DFT results

Cs2TaBr2I4 in C2/m, (110) surface, 19.3 Å film by HSE (remark: doubtful: it includes the strain energy of another functional's geometry) -> E_surf 0.0 J/m^2
In1 Pt5, (010) slab, ≈12 Å thick, Pt → Ag substitution at the outermost Pt sites by r²SCAN -> theoretical bandgap energy 0.0 eV
In1 Pt3 Rh1, (001) slab, approximately 8 Å in thickness, {110}-oriented in the parent tetragonal frame, gallium in place of the outermost indium by optPBE-vdW -> WF 5.4 eV
In6 La1 Ni4(001) in I-42m, 9.5 Å thick film by r²SCAN -> WF 4.4 eV
Ir4 Mo5 Ni2 W1 in Cm by MACE-MPA-0 (machine-learned potential) -> VRH shear modulus G 94.89 GPa, E_Hill 257.7 GPa, highest Γ-point phonon frequency of the simulation cell 181.0 cm-1, alloy formation enthalpy from the P-6m2 parent compounds Mo3Ir2Ni and W3Ir2Ni -0.610 meV/atom, ν_VRH 0.358, longitudinal sound speed in the polycrystalline material 5.360 km s⁻¹
Pb7 S3 Se3 Te1 in Cm, neutral Vac_Se defect (site 2 of 3), 42-atom supercell by HSE12+SOC -> theoretical largest energy gap near the Fermi level 0.531 eV, theoretical occupied-unoccupied gap 0.531 eV
In2Se in C2/m, (100) surface, 9.1 Å film by HSE (remark: doubtful) -> theoretical Eg^dir 0.297 eV
Fe1 Ni2 Pt1(100) in I-4m2, 5.4 Å thick film by r2SCAN+rVV10 -> WF 4.9 eV
strontium pyrotantalate in Cmcm, K_Sr defect (12-fold site), 1 out of 8 by optB88-vdW (remark: doubtful: it includes the strain energy of another functional's geometry) -> ΔE_sub 4.5 eV
Al1 C3 Hf1 Ti5 in R3m, Nb_Hf defect, 1 out of 4 by TASK -> electronic density of states near the Fermi level (within about 0.4 eV) 0.426 states/eV per atom
NbW2MoS8 in Pmm2 by DFT-LDA -> electronic density of states near the Fermi level (within about 0.4 eV) 0.300 states/eV per atom
Pd2 V1 in Immm by GGA-PBEsol -> unit-cell parameter a 2.700 Å, lattice constant b 3.760 Å, c-axis length 8.186 Å, mass per unit volume 10.54 g/cm³, average nearest-neighbour interatomic distance 2.663 Å, shortest nearest-neighbor distance 2.659 Å [experimental value: a = 2.75, b = 3.751, c = 8.25 Å (diffraction, on the paper's own axes)]
Al4 As1 In1 P4 in R3m, neutral Vac_In defect, 40-atom supercell, elemental reference states by SevenNet-l3i5 (machine-learned potential) -> formation energy E_f 2.6 eV
ilmenite-type calcium stannate, Sc_Sn defect, 1 out of 8 by GGA-PBEsol -> theoretical largest energy gap near the Fermi level 3.143 eV, theoretical occupied-unoccupied gap 0.000 eV [experimental value: undoped CaSnO3 (R-3): band gap = 4.4 eV (powder, optical absorption)]
Ca2 P3 Pd2 Pt2 in I-4m2 by PET-MAD-S 1.6 (machine-learned potential) (remark: without LO-TO splitting) -> maximum zone-center phonon frequency (no LO-TO splitting) 387 cm-1
As2 Ga5 N2 P1(11-20) in R3m, 3.6 Å thick film by GGA-PBEsol -> E_surf 0.3 J/m^2
Al3 Cu1 La2 Zn4 in P-4m2, neutral Cu_Al defect (5-fold site), 30-atom supercell by r²SCAN -> average nearest-neighbor outward relaxation at the defect site -0.053 Å, largest host-atom relaxation distance 0.245 Å
Sc5Au4In in P4/mmm, (101) surface, 13.2 Å film by r²SCAN -> electronic density of states near the Fermi level (within about 0.2 eV) 0.648 states/eV per atom
Ca2 N3 Nb1(001) in C2/c, 10.5 Å thick film by r²SCAN -> theoretical bandgap energy 2.0 eV
As1 Bi1 Sb6 in R3m by MACE-MPA-0 (machine-learned potential) -> VRH shear modulus G 12.51 GPa, E_Hill 33.33 GPa, highest Γ-point phonon frequency of the simulation cell 168.9 cm-1, alloy formation enthalpy from the R-3m parent compounds BiSb3 and Sb3As 11.87 meV/atom, ν_VRH 0.332, longitudinal sound speed in the polycrystalline material 2.745 km s⁻¹
Al3 Mn4 Ta1(110) in P4/mmm, 6.3 Å thick film by HISS (remark: doubtful: it includes the strain energy of another functional's geometry) -> E_surf 1.6 J/m^2
kotulskite (palladium monotelluride), S_Te defect, 1 out of 16 by r²SCAN -> unit-cell parameter a 4.152 Å, c-axis length 5.743 Å, mean distance between the dopant and its 6 nearest neighbours 2.715 Å, per-atom volume change ΔV/V0 -1.438 %
Mo1 Ti4 V1 in Amm2 by r2SCAN+SOC -> electronic density of states near the Fermi level (within about 0.4 eV) 1.494 states/eV per atom
Al2 Fe3 Ge1 in P63/mmc, Ni_Fe defect, 1 out of 18 by MACE-MPA-0 (machine-learned potential) -> ΔE_sub -0.3 eV